First-principles data

## Sc2ZnGa (space group Fm-3m, no. 225)
rVV10 results
volume: 18.9 Å³ per atom

## Cu6As2O6SeS (space group R3, no. 146)
DFT (PBEsol) results
density of states within about 0.4 eV of the Fermi level: 0.375 states/eV per atom

## InAl2GaP2Sb2 (space group Pm)
PET-OMAD-S (machine-learned potential) results
bulk modulus: 60 GPa

## PbSi6C (space group P3m1, no. 156)
hybrid DFT (HSE06) results
remark: without LO-TO splitting
highest zone-center phonon frequency: 664 cm⁻¹

## KPt2Se3 (space group R-3m, no. 166), on the lattice of RbPt2Se3
DFT (r2SCAN) results
remark: doubtful
static dielectric constant: 12.2

## Ga7P2As2Sb3 (space group R3m, no. 160)
r2SCAN0 results
computed band gap: 1.04 eV

## Ra2YPO6 (space group Fm-3m, no. 225)
DFT (r2SCAN) results
remark: doubtful
hole mass (harmonic mean over directions): 2.272 m_e

## TiNb5 (space group Cmmm, no. 65), at 7.5 GPa
HISS results
density of states within about 0.2 eV of the Fermi level: 1.002 states/eV per atom

## Ag2CuVTe4 (space group P-42m, no. 111)
DFT (PBEsol) results
computed smallest direct gap: 0.756 eV

## AgSbS (space group Pmn2_1, no. 31)
DFT (r2SCAN) results
lowest optical phonon at the zone centre (negative if imaginary): 37.01 cm⁻¹

## Ti2VCu (space group P4_2/mmc, no. 131)
DFT (r2SCAN) results
volume: 14.4 Å³ per atom

## Sr2TiNbO6 (space group I4/m, no. 87), +1% uniaxial strain along [110]
hybrid DFT (HSE06) results
computed band gap: 0.00 eV

## SnO2 (space group C2/m, no. 12)
hybrid DFT (HSE06) results
remark: without LO-TO splitting
highest zone-center phonon frequency: 768 cm⁻¹
observed: SnO2 (rutile, P42/mnm): highest zone-centre phonon 782 cm⁻¹ (single crystal, B2g)

## BaPdO3 (space group P6_3mc, no. 186)
PBEsol+U results
elastic constant C44: 11.82 GPa
highest zone-centre vibration of the computed cell: 600.3 cm⁻¹
Poisson's ratio (Hill average): 0.321
longitudinal speed of sound in a polycrystal: 4.040 km/s
transverse speed of sound in a polycrystal: 2.072 km/s
elastic Debye temperature: 281.4 K

## NaLi2Au3C6 (space group R32, no. 155)
DFT (r2SCAN) results
density: 5.487 g/cm³
mean distance to the nearest neighbour: 1.710 Å
lattice constant a: 6.872 Å
lattice constant c: 15.54 Å
mean distance from Li to its 6 nearest neighbours: 2.282 Å
mean distance from Na to its 6 nearest neighbours: 2.587 Å

## BaAu3Si (space group I4mm, no. 107)
AM05 results
volume: 22.0 Å³ per atom

## ordered PbS0.6Se0.4 (space group R-3m, no. 166), -3% uniaxial strain along [0001]
DFT (r2SCAN) results
energy relative to the unstrained cell: 3.939 meV/atom
uniaxial stress, positive in tension: -1.477 GPa

## CaPt3Cu2 (space group P6/mmm, no. 191)
DFT (r2SCAN) results
Drude plasma energy (mean over directions): 4.084 eV
Drude plasma energy (in the basal plane): 4.041 eV
Drude plasma energy (along c): 4.169 eV
resistivity times mean free path, ρλ (mean over directions): 16.47 10⁻¹⁶ Ω m²
resistivity times mean free path, ρλ (in the basal plane): 16.25 10⁻¹⁶ Ω m²
resistivity times mean free path, ρλ (along c): 16.94 10⁻¹⁶ Ω m²

## N (space group C222_1, no. 20)
MACE-MPA-0+D3(BJ) (machine-learned potential) results
volume: 23.2 Å³ per atom

## Sr3SSe2 (space group Immm, no. 71)
PET-OMat-S (machine-learned potential) results
lowest optical phonon at the zone centre (negative if imaginary): 85.93 cm⁻¹
mean lattice thermal conductivity at 300 K: 6.149 W/(m K)
mean lattice thermal conductivity at 300 K with a single isotope of each element: 6.252 W/(m K)

## NiAs-type BaO (space group P63/mmc)
PET-OMat-S+D3(BJ) (machine-learned potential) results
volume: 20.9 Å³ per atom

## VTiSiC3 (space group P3m1), at 1.5 GPa
DFT (r2SCAN) results
lattice constant a: 3.154 Å
lattice constant c: 8.007 Å
density: 3.922 g/cm³
mean distance to the nearest neighbour: 1.920 Å
shortest distance from Ti to its first shell of neighbours: 1.999 Å
longest distance from Ti to its first shell of neighbours: 2.105 Å

## MgAl2O4 (space group Cmcm), +1% uniaxial strain along [001]
rigid-ion Morse (force field) results
volume: 8.5 Å³ per atom
observed: unstrained MgAl2O4 (Fd-3m): volume 9.42 Å³/atom (diffraction)

## YIr2Zn (space group R3m, no. 160)
DFT (r2SCAN) results
density of states within about 0.2 eV of the Fermi level: 0.541 states/eV per atom
mean Fermi velocity: 4.031 10⁵ m/s

## PdNiGe (space group P4/nmm), +0.75% biaxial strain in the (110) plane
DFT (PBEsol) results
density of states within about 0.2 eV of the Fermi level: 0.174 states/eV per atom
energy relative to the unstrained cell: 1.564 meV/atom
mean in-plane stress, positive in tension: 2.455 GPa

## HfCuSi2 (space group P4/nmm, no. 129), +2.4% biaxial strain in the (001) plane, other dimensions held
DFT (LDA) results
density of states within about 0.2 eV of the Fermi level: 0.416 states/eV per atom

## Zn3Mg3Se5Te (space group P3m1, no. 156)
DFT (PBEsol) results
lowest optical phonon at the zone centre (negative if imaginary): 24.49 cm⁻¹

## Ga4SiGe3Te4 (space group Cm, no. 8)
r2SCAN+rVV10 results
hole mass (harmonic mean over directions): 0.200 m_e
highest zone-centre vibration of the computed cell: 395.3 cm⁻¹
energy of mixing from GaGeTe and GaSiTe in the R-3m structure: 0.686 meV/atom

## Na3InI2Cl4 (space group P-1, no. 2)
DFT (r2SCAN) results
mean electron effective mass: 0.70 electron masses

## In3Ga3P4Sb2 (space group P3m1, no. 156), +1.5% shear strain between [11-20] and [1-100]
DFT (PBEsol) results
energy relative to the unstrained cell: 0.631 meV/atom
shear stress: 0.529 GPa

## Zn2CdTeO6 (space group R3)
r2SCAN-L results
remark: doubtful
hole mass (harmonic mean over directions): 2.112 m_e

## CaSc2SnO6 (space group R3, no. 146)
HLE16 results
mean electron effective mass: 1.39 electron masses